Computed values

HSE06+D3(BJ) gives a neutral gallium monovacancy in ordered In0.5Ga0.5S0.5Se0.5 (C2/m, monoclinic) (24-atom cell) a calculated largest spacing between adjacent energy levels near the Fermi level of 1.164 eV, a calculated energy gap between occupied and unoccupied states of 0.654 eV, a total spin magnetic moment of the cell of 1 μ_B and a largest on-site spin moment of 0.430 μ_B. r2SCAN-L gives a zinc-on-gallium substitution in ordered Ga0.25Al0.75As0.5Sb0.5 (P-4m2, tetragonal) (1 in 4) a calculated largest spacing between adjacent energy levels near the Fermi level of 1.033 eV and a calculated energy gap between occupied and unoccupied states of 0.000 eV. GW (G₀W₀@r2SCAN) predicts that neutral antisite indium on the aluminum sublattice in ordered In0.25Ga0.5Al0.25Sb (P-4m2, tetragonal) (32-atom cell) has a calculated largest spacing between adjacent energy levels near the Fermi level of 0.759 eV and a calculated energy gap between occupied and unoccupied states of 0.759 eV. MS0 gives a niobium-on-tin substitution in wurtz-stannite Ag2CdSnS4 (1 in 4) a calculated largest spacing between adjacent energy levels near the Fermi level of 0.966 eV and a calculated energy gap between occupied and unoccupied states of 0.000 eV. SCAN gives Sc2S3 (R-3, rhombohedral) a calculated largest spacing between adjacent energy levels near the Fermi level of 1.817 eV and a calculated energy gap between occupied and unoccupied states of 1.817 eV. Measurements on Sc2S3 (Fddd) find a band gap of 2.8 eV. r2SCAN0 predicts that an indium-on-calcium substitution (8-fold site) in Ca4IrO6 (R-3c, rhombohedral) (1 in 16) has a calculated largest spacing between adjacent energy levels near the Fermi level of 1.636 eV, a calculated energy gap between occupied and unoccupied states of 0.846 eV, a total spin magnetic moment of the cell of 3 μ_B and a largest on-site spin moment of 0.595 μ_B. r2SCAN predicts that a neutral phosphorus monovacancy in In2PBi (I-42d, tetragonal) (32-atom cell) has a calculated largest spacing between adjacent energy levels near the Fermi level of 0.255 eV and a calculated energy gap between occupied and unoccupied states of 0.000 eV. r2SCAN predicts that an arsenic-on-phosphorus substitution (site 1 of 2) in ZnP2 (Pna2_1, orthorhombic) (1 in 16) has a calculated largest spacing between adjacent energy levels near the Fermi level of 1.573 eV and a calculated energy gap between occupied and unoccupied states of 1.573 eV. As measured, undoped ZnP2 (black modification (type 2)) has a band gap of 1.6 eV (single crystal, 2 K, from C exciton series, E parallel to c). HSE06 gives a substitutional tellurium dopant (site 2 of 2) in Ge (P4_32_12, tetragonal) (2.08% Te) a calculated largest spacing between adjacent energy levels near the Fermi level of 0.395 eV. HSE12 gives ordered Cd0.6Hg0.4Te (Cm, monoclinic) a calculated largest spacing between adjacent energy levels near the Fermi level of 1.055 eV and a calculated energy gap between occupied and unoccupied states of 1.055 eV. HSE06 gives Cu substituting for Ge (5-fold site) in CaGe2O5 (Pbam) (1 in 8) a calculated largest spacing between adjacent energy levels near the Fermi level of 2.007 eV, a calculated energy gap between occupied and unoccupied states of 2.007 eV, a total spin magnetic moment of the cell of 1 μ_B and a largest on-site spin moment of 0.755 μ_B. HSE06 predicts that a neutral Mg interstitial in MgCu2SiS2Se2 (C2) (32-atom cell) has a calculated largest spacing between adjacent energy levels near the Fermi level of 1.572 eV and a calculated energy gap between occupied and unoccupied states of 1.572 eV. HSE06 predicts that a nitrogen-on-phosphorus substitution (next to 4 Ga) in ordered In0.25Ga0.75P (Amm2, orthorhombic) (1 in 16) has a calculated largest spacing between adjacent energy levels near the Fermi level of 0.992 eV and a calculated energy gap between occupied and unoccupied states of 0.992 eV. CAM-B3LYP gives the neutral oxygen self-interstitial in CdZn2O3 (P2_1, monoclinic) (24-atom cell) a calculated largest spacing between adjacent energy levels near the Fermi level of 5.209 eV and a calculated energy gap between occupied and unoccupied states of 5.209 eV. DD-r2SCANH gives KInW2O8 (P-3m1, trigonal) a calculated largest spacing between adjacent energy levels near the Fermi level of 8.471 eV and a calculated energy gap between occupied and unoccupied states of 8.471 eV. r2SCAN gives a neutral sulfur monovacancy (next to 4 Zn) in ordered Cd0.4Zn0.6S0.6Se0.4 (Cm, monoclinic) (30-atom cell) a calculated largest spacing between adjacent energy levels near the Fermi level of 1.466 eV and a calculated energy gap between occupied and unoccupied states of 1.466 eV. HISS+SOC gives a tellurium-on-selenium substitution (site 1 of 7) in a sheet of ordered In0.25Ga0.75Se0.875S0.125 (1 in 14) a calculated largest spacing between adjacent energy levels near the Fermi level of 2.855 eV and a calculated energy gap between occupied and unoccupied states of 2.855 eV. HSE06 predicts that an antimony-on-magnesium substitution in cubic MgO2 (1 in 16) has a calculated largest spacing between adjacent energy levels near the Fermi level of 3.201 eV, a calculated energy gap between occupied and unoccupied states of 0.000 eV, a total spin magnetic moment of the cell of 1 μ_B and a largest on-site spin moment of 0.089 μ_B. As measured, MgO2 (Pa-3) has an optical gap of 4.41 eV (nanostructure, UV-Vis absorption). r2SCAN-L gives a lutetium-on-lanthanum substitution in perovskite LaYO3 (12.5% Lu) a calculated largest spacing between adjacent energy levels near the Fermi level of 4.672 eV and a calculated energy gap between occupied and unoccupied states of 4.672 eV. r2SCANh gives a nickel-on-copper substitution in hexagonal beta-CuCNS (1 in 8) a calculated largest spacing between adjacent energy levels near the Fermi level of 1.670 eV, a calculated energy gap between occupied and unoccupied states of 0.000 eV, a total spin magnetic moment of the cell of 1 μ_B and a largest on-site spin moment of 0.787 μ_B. In experiments on undoped CuCNS (P63mc), the band gap is 3.6 eV. PBE0 predicts that a neutral Cd-on-Hg antisite (site 4 of 6) in CdHg6Te7 (P1) (28-atom cell) has a calculated largest spacing between adjacent energy levels near the Fermi level of 0.883 eV and a calculated energy gap between occupied and unoccupied states of 0.883 eV. HSE06 gives ordered Cs0.5Li0.5I (Immm, orthorhombic) a calculated largest spacing between adjacent energy levels near the Fermi level of 4.724 eV and a calculated energy gap between occupied and unoccupied states of 4.724 eV. DSH gives WMo3S6Te2 (Pm) a calculated largest spacing between adjacent energy levels near the Fermi level of 1.283 eV and a calculated energy gap between occupied and unoccupied states of 1.283 eV. LDA gives Ca2Nb2O7 (Fd-3m, cubic) a calculated largest spacing between adjacent energy levels near the Fermi level of 1.571 eV and a calculated energy gap between occupied and unoccupied states of 1.571 eV. In the lab, Ca2Nb2O7 (phase not stated) shows a band gap of 4.3 eV (powder).